DFT results

β-In2Se3 in R-3m
functional: optB88-vdW
calculated VBM–CBM gap: 0.00 eV
experimental value: band gap 1.42 eV (β, single crystal, extrapolated to 0 K, assuming intrinsic conduction, electrical conductivity)

1T-hafnium(IV) selenide
functional: MS2
calculated VBM–CBM gap: 0.40 eV
experimental value: band gap 1.1 eV

trizinc diantimonide in Pn-3m, No. 224, at a pressure of 4.5 GPa
functional: DFT (PBEsol)
calculated VBM–CBM gap: 0.00 eV

AlInO$_3$ in R-3c, No. 167
functional: DFT (PBE)
calculated VBM–CBM gap: 2.20 eV

AlGa$_3$P$_3$As in Amm2, No. 38, -2.4% uniaxial strain parallel to [100]
functional: PBE0@PBE
calculated VBM–CBM gap: 2.47 eV

AlSb in F-43m
functional: HSE06 hybrid DFT
calculated VBM–CBM gap: 1.77 eV
experimental value: band gap 1.6 eV (zincblende, 0 K)

perovskite KMgF3 in Pm-3m, +3% uniaxial strain along [110], other dimensions held
functional: GW (G₀W₀@PBE)
calculated VBM–CBM gap: 11.12 eV

AgCs$_2$AsI$_6$ in Fm-3m, No. 225, at a pressure of 2 GPa
functional: GLLB-SC
calculated VBM–CBM gap: 0.52 eV

HgCdSeTe in R3m, No. 160
functional: HSE06+D3(BJ)
calculated VBM–CBM gap: 0.30 eV

SiGe$_3$ in P-4m2, No. 115, +2.4% (001) biaxial strain
functional: HSE06 hybrid DFT
calculated VBM–CBM gap: 0.62 eV

Ti$_2$LaKO$_6$ in Amm2, No. 38
functional: HSEsol
calculated VBM–CBM gap: 3.48 eV

Ca$_3$SrF$_8$ in Pm-3m, No. 221, +1% uniaxial strain parallel to [111]
functional: r2SCAN meta-GGA
calculated VBM–CBM gap: 7.80 eV

Mo$_2$ZrHfN$_4$ in Pmm2, No. 25
functional: LAK
calculated VBM–CBM gap: 0.00 eV

HgPbSe$_2$, sheet, in-plane ε$_{xx}$ = ε$_{yy}$ = +0.75%
functional: r2SCAN meta-GGA
calculated VBM–CBM gap: 0.53 eV

CuZnO2 in P3m1, on the lattice of CdZnO2
functional: rVV10
remark: doubtful: a control may not isolate what it is meant to, or may not be quite as described
calculated VBM–CBM gap: 0.00 eV

zinc silicon nitride in P3m1, No. 156, at a pressure of 3 GPa
functional: GW (G₀W₀@PBEsol)
calculated VBM–CBM gap: 1.88 eV